Computed values

rhombohedral GeSiC₂ (space group #160), under uniaxial strain of +0.5% in the [0001] direction; B3LYP; calculated smallest direct gap: 3.615 eV
orthorhombic TaRu₅ (space group #65); MACE-MPA-0 (machine-learned potential); formation energy: -0.08 eV/atom
tetragonal Si₂Al (space group #123), in the unit cell of Ga₂Al; r2SCAN; resistivity times mean free path, ρλ (along c): 4.971 10⁻¹⁶ Ω m²
hexagonal Hf₄C₂SiSn (space group #187); HSE06; density of states within about 0.2 eV of the Fermi level: 0.249 states/eV per atom
AlB2-type TaB₂; WC; density of states within about 0.2 eV of the Fermi level: 0.342 states/eV per atom; mean Fermi velocity: 8.730 10⁵ m/s
Ba3AlO (space group Pm-3m); r2SCAN; formation energy: -1.22 eV/atom
In6PSb5 (space group C222), at 0.5 GPa; PET-OMat-S (machine-learned potential); volume: 34.2 Å³/atom
tetragonal AgAcPH (space group #129), strained +1.2% in shear between [100] and [001]; r2SCAN (remark: without LO-TO splitting); highest zone-center phonon frequency: 917 cm-1
In2Al3As3P2 (space group R3m), at 4.5 GPa; GFN1-xTB (tight binding); volume: 21.9 Å³/atom
tetragonal NiAu₈ (space group #139); AM05; density of states within about 0.2 eV of the Fermi level: 0.381 states/eV per atom
YTi2N3 (space group P-3m1), on the lattice of YZr2N3; r2SCAN; density of states within about 0.2 eV of the Fermi level: 0.402 states/eV per atom; Drude plasma energy (mean over directions): 3.950 eV; Drude plasma energy (in the basal plane): 4.448 eV; Drude plasma energy (along c): 2.689 eV; resistivity times mean free path, ρλ (mean over directions): 15.21 10⁻¹⁶ Ω m²; resistivity times mean free path, ρλ (in the basal plane): 12.04 10⁻¹⁶ Ω m²
L12 NbCo₃; r2SCAN; lattice constant a: 3.602 Å; density: 9.584 g/cm³; mean distance to the nearest neighbour: 2.547 Å; mean distance from Co to its 12 nearest neighbours: 2.547 Å
cubic BeTe (space group #216); AFQMC; bulk modulus: 60 GPa; vs measured: bulk modulus = 66.8 GPa (zinc blende (B3), powder, 300 K)
BaCaN4 (space group C2), -2% biaxial strain in the (001) plane; HSE06 (remark: doubtful: the k-mesh, or the interpolation on it, may be too coarse; without LO-TO splitting); highest zone-center phonon frequency: 1679 cm-1
orthorhombic AuCrO₂ (space group #63); PBEsol; shear modulus (Hill average): 54.18 GPa; Young's modulus (Hill average): 147.7 GPa; highest zone-centre vibration of the computed cell: 644.0 cm⁻¹; largest spin moment on one atom: 2.401 μB; Poisson's ratio (Hill average): 0.363; longitudinal speed of sound in a polycrystal: 4.999 km/s
tetragonal Cs₂AuBr (space group #123), in the unit cell of Cs₂AuCl; SevenNet-l3i5 (machine-learned potential) (remark: without LO-TO splitting); highest zone-center phonon frequency: 76 cm-1
TaNbNi (space group Cmmm); N12; formation energy: -0.10 eV/atom
rhombohedral MgZnAl₄O₈ (space group #160); HSE06; calculated band gap: 5.84 eV
monoclinic TaNb₃C₂Se₄ (space group #8); HSE06+D3(BJ); density of states within about 0.4 eV of the Fermi level: 0.172 states/eV per atom; energy of mixing from Nb2CSe2 and Ta2CSe2 in the R-3m structure: -2.454 meV/atom
rhombohedral MgGa₂HfO₆ (space group #146); BLYP; formation energy: -2.58 eV/atom
AlZrSiN (space group P63mc); SCAN+rVV10; formation energy: -0.40 eV/atom
cubic Nb₆InBi (space group #200); MACE-MPA-0 (machine-learned potential) (remark: without LO-TO splitting); highest zone-center phonon frequency: 187 cm-1
monoclinic Mg₂CdSnTe₄ (space group #10); BEEF-vdW; formation energy: -0.53 eV/atom
monoclinic MgHgS₂ (space group #12); PBEsol; bulk modulus: 32 GPa
tetragonal BaLa₂InN (space group #123); MS-B86bl; volume: 29.3 Å³/atom
tetragonal RbScO₂ (space group #129); vdW-DF-cx; formation energy: -2.99 eV/atom
CrAs2 (space group C2/m), +1.5% uniaxial strain along [001]; r2SCAN; volume: 15.2 Å³/atom
tetragonal Ba₅In (space group #123), -1.2% isotropic strain within the (100) plane; r2SCAN; lattice constant c: 18.00 Å; density: 3.944 g/cm³; mean distance to the nearest neighbour: 3.971 Å; shortest distance from Ba to its first shell of neighbours: 3.647 Å; longest distance from Ba to its first shell of neighbours: 4.717 Å; strain normal to the (100) plane: 0.436 %
tetragonal NiAu₃ (space group #123); rev-vdW-DF2; density of states within about 0.2 eV of the Fermi level: 0.562 states/eV per atom; mean Fermi velocity: 5.262 10⁵ m/s
tetragonal Pd₃Ga₂ (space group #139); r2SCAN; density: 10.46 g/cm³; mean distance to the nearest neighbour: 2.573 Å; lattice constant a: 3.090 Å; lattice constant c: 15.25 Å; mean distance from the Ga site to its 8 nearest neighbours: 2.620 Å
ZnO, strained +1.8% in shear between [11̄00] and [112̄0]; CHGNet 0.3.0 (machine-learned potential); energy relative to the unstrained cell: 0.391 meV/atom; shear stress: 0.583 GPa
tetragonal MgZnO₂ (space group #115); PET-OMAD-S (machine-learned potential); bulk modulus: 129 GPa